## lutetium nickel borocarbide in I4/mmm, No. 139
DFT (r2SCAN) results
lattice parameter a: 3.446 Å
lattice constant c: 10.537 Å
lab value: a = 3.472 Å (298 K)

## zirconium tetrachloride in P2/c, No. 13
BLYP results
remark: it relaxed far from the starting structure
formation energy: -1.94 eV atom⁻¹
lab value: formation enthalpy -980.5 kJ/mol (single crystal, 298 K)

## GdNi in Cmcm, No. 63
vdW-DF-cx results
spin magnetic moment of Gd: 6.97 μB
spin magnetic moment of Ni: 0.03 μB
lab value: ordered moment 0.11 μB (orthorhombic CrB type, for Ni, 25 K, Ni L2)

## alpha-dicobalt silicide
B3LYP results
formation energy: -0.08 eV atom⁻¹
lab value: formation enthalpy -117.2 kJ/mol (298 K)

## Cs2CdSn3Se8 in P2_12_12_1, No. 19, structure relaxed with r2SCAN+rVV10
r2SCANh results
calculated band gap: 2.07 eV
lab value: band gap 2.16 eV (orthorhombic)

## ReB4 in P63/mmc
RPBE results
cell volume per atom: 8.2 Å3/atom

## La2S3 in Pnma
r2SCANh results
θ_Debye: 304 K
lab value: Debye temperature 317 K (α)

## CsCdAuS2 in Cmme, No. 67
hybrid DFT (HSE06) results
lattice parameter a: 6.802 Å
b: 14.209 Å
lattice constant c: 6.153 Å
lab value: a = 6.583, b = 14.055, c = 6.037 Å (diffraction, on the paper's own axes)

## cubic Laves phase LuAl2 in Fd-3m
B3LYP results
cell volume per atom: 19.7 Å3/atom

## marcasite-type iron diselenide in Pnnm, No. 58
revPBE+D3 results
formation energy: -0.48 eV atom⁻¹
lab value: formation enthalpy -108.7 kJ/mol (powder, 298.15 K, assessed thermochemical data)

## Sr-122 in I4/mmm, No. 139
AM05 results
cell volume per atom: 17.4 Å3/atom
lab value: volume 19.04 Å³/atom (diffraction)

## Li2SiO3 in Cmc21, on the r2SCAN structure
HSE06 with spin-orbit coupling results
calculated band gap: 7.17 eV

## Rb3Nb2AsSe11 in Cc, No. 9
B3LYP results
cell volume per atom: 34.3 Å3/atom
lab value: volume 29.12 Å³/atom (diffraction)

## Sr2YNbO6 in P21/c
r2SCAN0 results
static ε_r: 28.0
lab value: static permittivity 32 (ceramic, microwave frequency)

## Ba5Ta4O15 in P-3m1, No. 164
DFT (PBEsol) results
calculated minimum direct band gap: 3.09 eV

## Ba6BiB3S12 in P2_1/c, No. 14, structure relaxed with r2SCAN+rVV10
TASK results
calculated minimum direct band gap: 3.52 eV

## wulfenite (lead molybdate)
r2SCAN, harmonic results
highest Γ phonon frequency (with NAC): 894 1/cm

## RhGa3 in P4_2/mnm, No. 136
DFT (PBE) results
cell volume per atom: 17.9 Å3/atom
lab value: RhGa3 (Cmc21): volume 15.56 Å³/atom (diffraction)

## Zr2InC MAX phase
DFT (LDA) results
bulk modulus B: 137 GPa
lab value: bulk modulus 127 GPa (MAX phase)

## half-Heusler HfNiSn in F-43m
r2SCAN0 results
C33: 283 GPa
C44: 89.4 GPa
C66: 89.4 GPa

## Li2ZnGe in F-43m
DFT (r2SCAN) results
lattice parameter a: 6.096 Å
lab value: a = 6.114 Å (diffraction)

## NiO in Fm-3m
BEEF-vdW results
remark: in its own antiferromagnetic order
total magnetic moment per atom: 0.00 μB/atom

## cubic SrF2 in Fm-3m
revPBE+D3 results
bulk modulus B: 62 GPa
lab value: bulk modulus 69 GPa

## LiSrBO3 in P2_1/c, No. 14
HSEsol results
cell volume per atom: 11.4 Å3/atom
lab value: volume 11.64 Å³/atom (diffraction)